compound & space group & case & functional & remark & result & experimental value \\
\hline
AgAuTe4 & P2/c & - & DFT-PBE & - & elastic tensor component C33 69.9 GPa; elastic tensor component C44 14.0 GPa; elastic tensor component C66 21.7 GPa & - \\
rock salt RbBr & - & - & BEEF-vdW & - & enthalpy of formation -1.85 eV atom⁻¹ & formation enthalpy = -394.6 kJ/mol, or -2.045 eV/atom (cubic, 298 K) \\
inverse Heusler Fe2CoGa & - & - & optB86b-vdW & - & volume per atom 11.4 Å3/atom & Fe2CoGa (Fm-3m): volume = 11.99 Å³/atom (diffraction) \\
MnPS3 & #12 & - & vdW-DF3-opt2 & - & enthalpy of formation -0.42 eV atom⁻¹ & - \\
Cr2SiO4 & #70 & - & DFT-PBE & - & unit-cell edge length a 5.746 angstrom; lattice parameter b 9.973 angstrom; unit cell dimension c 11.039 angstrom & a = 5.7, b = 9.585, c = 11.165 Å (diffraction, on the paper's own axes) \\
pyrochlore Y2Ti2O7 & Fd-3m & - & PET-MAD, harmonic, on a structure that the potential relaxed and DFT didn't & without LO-TO splitting & highest-frequency Γ mode without LO–TO splitting 765 cm-1 & - \\
rock salt NaF & #225 & using the r²SCAN-relaxed structure & PBE0 & - & calculated min. direct gap 9.40 eV & band gap = 11.5 eV (approximate) \\
iron pyrite (FeS2) & - & - & PBE+U & - & static dielectric constant ε0 13.0 & static permittivity = 24.11 \\
B11 TiAg & P4/nmm & - & hybrid DFT (HSE06) & - & volume per atom 17.3 Å3/atom & TiAg (P4/mmm): volume = 17.17 Å³/atom (diffraction) \\
KGaSnSe4 & #23 & - & vdW-DF3-opt2 & - & enthalpy of formation -0.67 eV atom⁻¹ & - \\
half-Heusler TiNiSn & #216 & - & AM05 & - & modulus of elasticity in shear (isotropic) 75.2 GPa; effective isotropic Young modulus Y 191 GPa; isotropic Poisson's ratio 0.271; elastic tensor component C11 247 GPa; elastic tensor component C12 85.4 GPa; elastic tensor component C13 85.4 GPa & shear modulus = 67.5 GPa (half-Heusler, isotropic polycrystal, printed as c44, RUS), Young's modulus = 171.6 GPa, Poisson's ratio = 0.271 (half-Heusler, polycrystal, RUS) \\
cubic ZrO2 & - & - & rev-vdW-DF2 & - & volume per atom 11.0 Å3/atom & volume = 11.34 Å³/atom (diffraction) \\